{"formula": "orthorhombic PtIr3Ge2Si2", "sg": "No. 38", "xc": "PBE", "density ρ [g cm⁻³]": 13.67, "mean NN distance [Å]": 2.507, "lattice parameter a [Å]": 3.783, "cell parameter along the b axis [Å]": 6.022, "lattice constant c [Å]": 10.38, "average Ir-site bond length (first coordination sphere) [Å]": 2.700}
{"formula": "orthorhombic HfO2", "sg": "No. 61", "experiment": "a = 5.06, b = 10.017, c = 5.228 Å (diffraction, on the paper's own axes); HfO2 (phase not stated): density 10.2 g/cm³", "xc": "PBE", "density ρ [g cm⁻³]": 8.833, "mean NN distance [Å]": 2.054, "lattice parameter a [Å]": 5.553, "cell parameter along the b axis [Å]": 9.874, "lattice constant c [Å]": 5.773, "mean distance between the hafnium site and the 6 closest atoms [Å]": 2.094}
{"formula": "cubic LiPdIn2", "sg": "No. 225", "xc": "PBEsol", "density ρ [g cm⁻³]": 8.274, "mean NN distance [Å]": 2.817, "lattice parameter a [Å]": 6.506, "mean distance between the indium site and the 8 closest atoms [Å]": 2.817}
{"formula": "CsCl-type CoSi", "sg": "No. 221", "experiment": "CoSi (P213): density 6.582 g/cm³ (X-ray)", "xc": "PBEsol", "density ρ [g cm⁻³]": 6.852, "mean NN distance [Å]": 2.393, "lattice parameter a [Å]": 2.763, "mean distance between the silicon site and the 8 closest atoms [Å]": 2.393}